Calculated properties

Compound & Symmetry & Theory & Volume [Å³ per atom] & measured \\
\hline
SrAu4S3 & C2/m & r²SCAN & 26 & - \\
K2TiTe3 & Cmc21 & r2SCANh & 38 & - \\
iron molybdenum oxide (FeMoO3) & C2/m & r2SCAN+U & 12 & - \\
CuAl3O5 & P21/m & r²SCAN & 10 & - \\
orthorhombic AuSbO & Pcca, No. 54 & r2SCAN+rVV10 & 22 & - \\
triclinic InTaF$_3$ & P1, No. 1 & r²SCAN & 18 & - \\
BaY2WTe6 & Cm & r²SCAN & 38 & - \\
monoclinic TiSn$_3$O$_5$ & C2/m, No. 12 & r2SCAN+rVV10 & 16 & - \\
monoclinic Mg$_2$ZrAu & C2/m, No. 12 & r²SCAN & 21 & - \\
Pt4Ge5 & Pmn21 & r²SCAN & 17 & - \\
MoNi2ZnP3 & P21/m & r2SCAN+rVV10 & 14 & - \\
orthorhombic CaBi$_2$ & Cmcm, No. 63 & r2SCAN+rVV10 & 31 & volume = 30.82 Å³/atom (diffraction) \\
tetragonal BaBe$_2$N$_2$ & I4/mcm, No. 140 & r²SCAN & 13 & - \\
monoclinic Cr$_2$SnO$_5$ & Cc, No. 9 & r2SCAN+U+rVV10 & 11 & - \\
monoclinic Ag$_3$GaI$_6$ & C2, No. 5 & r²SCAN & 38 & - \\
monoclinic CdAlGeAs$_3$ & Cc, No. 9 & r2SCAN+rVV10 & 24 & - \\
orthorhombic Mg$_3$O$_2$Se & Cmcm, No. 63 & r2SCAN+rVV10 & 14 & - \\
BeB2ON2 & P3m1 & r²SCAN & 6 & - \\
triclinic Cu$_2$VS$_2$ & P$\bar{1}$, No. 2 & r2SCAN+rVV10 & 15 & - \\
orthorhombic LaCrS$_3$ & Pnma, No. 62 & r²SCAN & 20 & - \\
tetragonal Ag$_3$GaSiO$_5$ & P4/n, No. 85 & r²SCAN & 13 & - \\
rhombohedral Ga$_2$Al$_{10}$O$_{17}$ & R3m, No. 160 & r²SCAN & 11 & - \\
monoclinic AlBO$_3$ & Cc, No. 9 & r²SCAN & 8 & AlBO3 (R-3c): volume = 7.91 Å³/atom (diffraction) \\
cubic SrCu$_2$Ni$_2$F$_{12}$ & Pn$\bar{3}$, No. 201 & r2SCAN+U & 13 & - \\